Calculated properties

When a neutral fluorine interstitial defect in In2AlN3 (indium aluminum nitride) (space group P3m1) (supercell of 36 atoms) is calculated with PBE (remark: doubtful), the calculated widest gap near the Fermi level is 0.397 eV. When a niobium substitutional on molybdenum (next to 3 S and 3 Se) in Mo2SSe3 (space group P-3m1) (1 out of 12) is calculated with PBE, the calculated widest gap near the Fermi level is 0.224 eV and the calculated gap between filled and empty levels is 0.000 eV. When Fe substituting for Pt in Cs2PtI6 (space group Fm-3m) (1 in 4) is calculated with r2SCAN (remark: doubtful: the moment doesn't fit the electron count, so bands are partly filled on this k-mesh), the calculated widest gap near the Fermi level is 0.660 eV and the calculated gap between filled and empty levels is 0.000 eV. Experimentally, undoped Cs2PtI6 (Fm-3m) has an optical gap of 1.3 eV (powder, UV-vis-NIR with integrating sphere). We ran PBE0@PBE on a tin substitutional on germanium (next to 3 Ge and 1 Si) in Ge2Si (space group Pmn2_1) (1 out of 16) (remark: doubtful: the k-points may have missed a band edge, or a crossing of bands) and found that its calculated widest gap near the Fermi level is 1.651 eV and its calculated gap between filled and empty levels is 1.651 eV. We ran HSE06@PBE on a neutral tellurium interstitial in In8TeSSe6 (space group Cm) (supercell of 32 atoms) and found that its calculated widest gap near the Fermi level is 0.682 eV and its calculated gap between filled and empty levels is 0.682 eV. When an arsenic substitutional on tellurium (site 3 of 3) in Mo2SeTe3 (space group P3m1) (8.33% As-doped) is calculated with LDA, the calculated widest gap near the Fermi level is 0.396 eV and the calculated gap between filled and empty levels is 0.000 eV. We ran vdW-DF on an indium substitutional on cadmium in cubic spinel CdCr2O4 (1 out of 4) (remark: doubtful: the moment doesn't fit the electron count, so bands are partly filled on this k-mesh) and found that its calculated widest gap near the Fermi level is 0.839 eV and its calculated gap between filled and empty levels is 0.000 eV. We ran HSE06 on SiGe (space group P6_3mc) and found that its calculated widest gap near the Fermi level is 1.000 eV and its calculated gap between filled and empty levels is 1.000 eV. Experimentally, Si0.5Ge0.5 (alloy, amorphous) has an optical gap of 1.45 eV (film, hydrogenated a-Si,Ge:H, about 50 at.% Ge, glow discharge, Tauc plot). We ran r2SCAN on a lead substitutional on indium in zinc-blende InP (1 out of 27) (remark: doubtful) and found that its calculated widest gap near the Fermi level is 0.475 eV. As measured, undoped InP (F-43m) has a band gap of 1.34 eV (298 K). We ran HSE06@PBE on a neutral germanium-on-silicon antisite defect in GeSiO4 (space group Cmmm) (supercell of 48 atoms) and found that its calculated widest gap near the Fermi level is 4.977 eV and its calculated gap between filled and empty levels is 4.977 eV. We ran HSEsol on Li4Cd2SiGeO8 (space group Pm) and found that its calculated widest gap near the Fermi level is 4.262 eV and its calculated gap between filled and empty levels is 4.262 eV. When β-Si3N4 is calculated with WC, the calculated widest gap near the Fermi level is 4.037 eV and the calculated gap between filled and empty levels is 4.037 eV. When Si3N4 (amorphous) is measured, the band gap is 5.0 eV (298 K). We ran HSE06@PBE on a neutral Al-on-Ga antisite in AlGaMgO4 (space group R3m) (28-atom cell) and found that its calculated widest gap near the Fermi level is 4.517 eV and its calculated gap between filled and empty levels is 4.517 eV. When a free-standing 2D crystal of CrOCl is calculated with LDA, the calculated widest gap near the Fermi level is 0.512 eV and the calculated gap between filled and empty levels is 0.512 eV. When a neutral S vacancy in Tl3NbS2Se2 (space group Fmm2) (32-atom cell) is calculated with PBEsol, the calculated widest gap near the Fermi level is 0.698 eV and the calculated gap between filled and empty levels is 0.215 eV. We ran r2SCAN+rVV10 on a chlorine substitutional on selenium (site 1 of 3) in W2SSe3 (space group P3m1) (1 out of 12) and found that its calculated widest gap near the Fermi level is 0.731 eV and its calculated gap between filled and empty levels is 0.000 eV. We ran PBE+U on N substituting for O (site 3 of 8) in Ti3VO8 (space group Pm) (1 in 16) (remark: doubtful) and found that its calculated widest gap near the Fermi level is 1.966 eV. When a neutral vacancy on the germanium sublattice in MgGeO3 (space group R32) (supercell of 40 atoms) is calculated with PBE, the calculated widest gap near the Fermi level is 2.822 eV and the calculated gap between filled and empty levels is 0.000 eV. When undoped MgGeO3 (Pbca) is measured, the optical gap is 5.68 eV (polycrystal, 295 K, diffuse reflectance). We ran HSE06@PBE on a neutral Si vacancy in Zr3Si3N8 (space group R3) (28-atom cell) (remark: doubtful) and found that its calculated widest gap near the Fermi level is 1.642 eV. We ran PBEsol on a silicon substitutional on germanium in α-PbO2-type GeO2 (space group Pbcn) (1 out of 8) and found that its calculated widest gap near the Fermi level is 2.264 eV and its calculated gap between filled and empty levels is 2.264 eV. Experimentally, undoped GeO2 (amorphous) has an optical gap of 5.6 eV (absorption edge, fused glass). We ran RPBE on a neutral vacancy on the nitrogen sublattice (site 1 of 4) in alpha-Ge3N4 (supercell of 28 atoms) and found that its calculated widest gap near the Fermi level is 0.805 eV and its calculated gap between filled and empty levels is 0.000 eV. We ran LAK on a silicon substitutional on gallium (next to 4 As) in Ga3Al2P3As2 (space group Cm) (1 out of 9) and found that its calculated widest gap near the Fermi level is 2.116 eV and its calculated gap between filled and empty levels is 0.000 eV. When a neutral vacancy on the aluminum sublattice in LiAlS2 (lithium aluminum sulfide) (space group P3m1) (supercell of 36 atoms) is calculated with HSEsol, the calculated widest gap near the Fermi level is 1.575 eV, the calculated gap between filled and empty levels is 1.413 eV, the net spin moment of the cell is 1 μB and the largest spin moment on one atom is 0.349 μB. We ran HSE06@PBE on KBe2BO3F2 (space group R32) and found that its calculated widest gap near the Fermi level is 8.018 eV and its calculated gap between filled and empty levels is 8.018 eV. In experiments on it, the optical gap is 8.43 eV (UV absorption edge).